Benchmark for CrSn2 (Fddd)

### Volume
| source | value | notes |
|---|---|---|
| DFT (PBEsol) | 18.57 Å³/atom | calculated |
| hybrid DFT (HSE06) | 18.67 Å³/atom | calculated |
| SevenNet-0 (machine-learned potential) | 19.92 Å³/atom | calculated |
| r2SCAN+rVV10 | 18.74 Å³/atom | calculated |
| DFT (r2SCAN) | 18.96 Å³/atom | calculated |
| SG4 | 18.52 Å³/atom | calculated |
| expt. | 19.68 Å³/atom | diffraction |
| expt. | 19.60 Å³/atom | diffraction |